DFT results

Compound & Space group & Case & expt. & Method & Remark & Result \\
\hline
orthorhombic CaCd$_{2}$S$_{3}$ & Cmmm, No. 65 & - & - & PBE+D3 & - & volume per atom 24.4 Å³ per atom \\
hcp copper & - & biaxially strained by +1.6% in the (0001) plane, cell otherwise fixed & - & DFT (PBEsol) & - & N(E) within ~0.2 eV of E$_{F}$ 0.324 states/eV per atom; mean Fermi speed 9.948 10⁵ m/s; strain-induced change in total energy 6.046 meV/atom; mean in-plane stress (negative in compression) 5.649 GPa \\
MgGeO2 & P4mm & - & - & DFT (PBEsol) & doubtful: it includes the strain energy of another functional's geometry & enthalpy of formation -1.67 eV atom⁻¹ \\
NbCr2ZrP4 & Pm & at 6 GPa & - & DFT (PBE) & - & volume per atom 15.2 Å³ per atom \\
trigonal ordered Sn$_{0.25}$Si$_{0.625}$Ge$_{0.125}$ & P3m1, No. 156 & uniaxial [11$\bar{2}$0] strain of +1% & - & revTPSS & - & theoretical bandgap 0.00 eV \\
cubic perovskite caesium magnesium fluoride & - & uniaxial [111] strain of +1.5% & - & DFT (PBEsol) & - & a-axis length 4.194 Å; theoretical density 4.823 g cm⁻³; mean nearest-neighbor separation 2.267 Å; shortest Mg–neighbor distance in the first coordination shell 2.097 Å; longest center-to-vertex distance in the Mg coordination polyhedron 2.097 Å; mean strain normal to the load axis -0.299 % \\
monoclinic copper(I) chromite & C2/m, No. 12 & 5 GPa & CuCrO2 (R-3m) at ambient pressure: volume = 10.91 Å³/atom (diffraction) & DFT (PBEsol) & - & volume per atom 10.1 Å³ per atom \\
rhombohedral Si$_{3}$C & R3m, No. 160 & uniaxial [0001] strain of -3% & - & Tersoff (force field) & - & strain-induced change in total energy 9.901 meV/atom; stress along the uniaxial loading direction (positive for tension) -7.262 GPa \\
VSnS$_{2}$Se$_{2}$ & - & 2D form & - & DFT (PBE) & doubtful & magnetization M 0.13 μB per atom \\
trigonal MgCd$_{3}$Zn$_{4}$O$_{8}$ & P3m1, No. 156 & +1% isotropic strain within the (0001) plane & - & MACE-MPA-0 (machine-learned potential) & - & volume per atom 14.1 Å³ per atom \\
GeSi5C2 & Pmm2 & +1% biaxial strain in the (001) plane & - & PET-OMAD-S (machine-learned potential) & - & volume per atom 14.9 Å³ per atom \\
orthorhombic FeNiCdZn & Pmm2, No. 25 & +2.4% isotropic strain within the (001) plane & - & MACE-MPA-0 (machine-learned potential) & - & volume per atom 14.8 Å³ per atom \\
rhombohedral MgFeO$_{3}$ & R$\bar{3}$, No. 148 & - & - & DFT (r2SCAN) & - & magnetization M 0.40 μB per atom \\
trigonal Al$_{2}$InGa$_{3}$As$_{6}$ & P31m, No. 157 & biaxially strained by +1.6% in the (0001) plane, cell otherwise fixed & - & MACE-MPA-0 (machine-learned potential) & - & lowest ω$_{opt}$(Γ) (< 0 if imaginary) 58.36 1/cm \\
Li4NaF5 & R-3m & - & - & PET-MAD-S 1.6 (machine-learned potential) & - & bulk modulus B$_{0}$ 66 GPa \\
rhombohedral CdSnF$_{6}$ & R$\bar{3}$, No. 148 & - & - & DFT (LDA) & doubtful: it relaxed to a cell whose proportions differ from the given one's by over 8% & theoretical bandgap 3.55 eV \\